Calculated properties

[PBEsol] ScSr2TaO6 (space group Pmm2): volume = 13.2 Å³ per atom
[PET-OMat-S (machine-learned potential)] WC-type tantalum nitride, uniaxial [0001] strain of +1.2% (remark: without LO-TO splitting): top optical phonon = 513 cm⁻¹
[SevenNet-l3i5 (machine-learned potential)] Cu2Cd3MgO6 (space group P3m1, no. 156) (remark: without LO-TO splitting): top optical phonon = 508 cm⁻¹
[PBE] CrCd2O4 (space group I4/mmm, no. 139): energy of formation = -1.23 eV per atom
[PBE+D3(BJ)] VHfS4 (space group P-3m1, no. 164), under biaxial strain of +2% in the (0001) plane: volume = 19.5 Å³ per atom
[PBEsol] Al4Sb3P (space group P-43m, no. 215), uniaxial [111] strain of +2%: lowest optical phonon at the zone centre (negative if imaginary) = 66.58 cm⁻¹
[PBE] TaSiC2 (space group P3m1): density = 7.817 g/cm³, mean distance to the nearest neighbour = 1.976 Å, lattice constant a = 3.222 Å, lattice constant c = 11.02 Å, mean distance from the Ta site to its 4 nearest neighbours = 2.077 Å
[PET-MAD-S 1.6+D3(BJ) (machine-learned potential)] GaAlAsSb (space group R3m): bulk modulus = 61 GPa
[PBE+U] cesium metavanadate (space group Pbcm, no. 57): volume = 20.9 Å³ per atom [lab value: volume 19.11 Å³/atom (diffraction)]
[rigid-ion Morse (force field)] strontium titanate (space group P4mm, no. 99): energy relative to the R3m structure = 0.00 meV/atom
[PBE+D3(BJ)] CdMgPI (space group P3m1, no. 156), under biaxial strain of -1% in the (0001) plane: lattice constant a = 4.302 Å, lattice constant c = 7.502 Å, density = 4.068 g/cm³, mean distance to the nearest neighbour = 2.550 Å, shortest distance from P to its first shell of neighbours = 2.405 Å, longest distance from P to its first shell of neighbours = 2.486 Å
[PBEsol] Ta2CN (space group Imm2, no. 44), Imm2-ordered, unlike-pair fraction 62%: density of states within about 0.4 eV of the Fermi level = 0.500 states/eV per atom
[LDA] Zn3SeTe2 (space group C2/m, no. 12): density of states within about 0.4 eV of the Fermi level = 0.316 states/eV per atom
[LDA] GaIn2Sc2N5 (space group R3m, no. 160): volume = 11.1 Å³ per atom
[optB88-vdW] cubic perovskite yttrium orthoaluminate (space group Pm-3m, no. 221): lowest optical phonon at the zone centre (negative if imaginary) = -59.81 cm⁻¹
[PBEsol] HfZrSi2 (space group P21/m, no. 11): density of states within about 0.2 eV of the Fermi level = 0.247 states/eV per atom